Calculations on a nanosheet of VScTe10 (Amm2) (1 monolayer) with DFT (LDA) yield a spin polarization around the Fermi energy of 45.58 % and a largest on-site spin moment of 0.831 Bohr magnetons. Calculations on the (111) surface plane of body-centered cubic Au (thickness t = 9.4 Å) with rSCAN (remark: doubtful: it includes the strain energy of another functional's geometry) yield a surface energy γ of 1.03 J/m². When Au (Fm-3m) is measured, the mean surface energy is 1.39 J/m² (polycrystal). Calculations on Hf4CN2 (I4/mmm) with DFT (LDA) yield an elastic constant C33 of 420.1 GPa, an elastic constant C44 of 134.1 GPa, a ν (Hill average) of 0.272, a longitudinal wave speed cL in a polycrystal of 5.483 km/s, a shear sound speed (polycrystalline) of 3.069 km/s and a θD from the mean sound velocity of 432.6 K. Calculations on a (110) surface slab of NiMoSi (thickness ≈ 10 Å, indices referred to the ordered cell, Cr substituted for the outermost Mo) with DFT (r2SCAN) yield a magnetic moment of 0.68 μB per atom. Calculations on the (110) surface plane of Se (Pbam) (thickness t = 14.5 Å) with DFT (LDA) (remark: doubtful) yield a D(E) averaged from about 0.2 eV below to about 0.2 eV above EF of 0.447 states/eV per atom. With r2SCAN+D3(BJ), we obtain for a nanosheet of Ga2TeSe (R3m) (layer count 2) (remark: doubtful) a CBM depth below vacuum of 3.71 eV. With DFT (PBEsol), we obtain for a neutral vacancy on the Cu sublattice (VCu) (site 1 of 2) in Ga3InCu4O8 (P2/m) (supercell of 32 atoms) a total magnetic moment per cell of 1 Bohr magnetons and a largest on-site spin moment of 0.128 Bohr magnetons. With DFT (PBE), we obtain for AuW3 (Fm-3m) a D(E) averaged from about 0.4 eV below to about 0.4 eV above EF of 1.037 states/eV per atom. Calculations on the (100) surface of Ca2ZnN2 (I4/mmm) (8.9 Å film) with DFT (r2SCAN) yield a computed band gap Eg of 0.00 eV. In the lab, Ca2ZnN2 (I4/mmm) shows an optical gap of 1.6 eV (roughly, an indirect gap, at 300 K, by diffuse reflectance, on a polycrystal). Calculations on the (110) surface plane of anatase (TiO2) (thickness t = 4.0 Å) with DFT (LDA) yield a CBM depth below vacuum of 4.42 eV. In the lab, TiO2 (anatase, I41/amd) shows an electron affinity of 3.9 eV. Calculations on a nanosheet of WSSe (P-3m1) (layer count 4) with vdW-DF-cx yield a CBM depth below vacuum of 3.75 eV. Calculations on TiHf2Se6 (C2/m) with vdW-DF-cx yield a D(E) averaged from about 0.4 eV below to about 0.4 eV above EF of 0.209 states/eV per atom. With PBE+D3(BJ), we obtain for a nanosheet of Sb2Cl3I3 (P31m) (layer count 2) a cleavage energy of 0.21 J/m². With DFT (PBEsol), we obtain for a neutral vacancy on the Al sublattice (VAl) (site 1 of 3) in Al3InN4 (P3m1) (vs. pure elements, 32 atoms/cell) a formation energy E_f of 8.58 eV. Calculations on a neutral vacancy on the O sublattice (VO) (next to 1 Hf, 1 Ti and 1 Zr) in Zr2TiHfO8 (C222) (vs. pure elements, 36 atoms/cell) with r2SCAN+D3(BJ)-ATM (remark: doubtful: it includes the strain energy of another functional's geometry) yield a formation energy E_f of 6.37 eV. Calculations on Au2Cu (P-3m1) with DFT (PBEsol) (remark: doubtful) yield a D(E) averaged from about 0.4 eV below to about 0.4 eV above EF of 0.312 states/eV per atom.